Calculations on GaCuF4 (R-3m, no. 166) with GGA-PBEsol yield a density of 5.354 g/cc, an avg. NN distance rNN of 2.042 Å, a unit-cell edge length a of 3.658 Å, a unit-cell parameter c of 16.80 Å and a ⟨dNN⟩ (Ga site, 8-fold coordination) of 2.090 Å.
Calculations on ZnFe2LiAs2 (P4mm, no. 99) with GGA-PBEsol yield a N(E) within ~0.2 eV of EF of 0.570 states/eV per atom.
Calculations on Al3PAs2 (I-4m2, no. 119) with GGA-PBE yield a unit-cell edge length a of 4.000 Å, a unit-cell parameter c of 16.94 Å, a density of 3.208 g/cc, an avg. NN distance rNN of 2.438 Å, a shortest As nearest-neighbour distance of 2.467 Å and a maximum distance from As to its first-shell neighbors of 2.468 Å.
Experiment gives BP (F-43m) a smallest direct gap of 4.25 eV (film, photo- and electroreflectance). Calculations on cubic boron phosphide (+3% (001) biaxial strain, out-of-plane dimension fixed) with GW (G0W0@PBE) yield a calculated direct gap Eg,dir of 3.971 eV.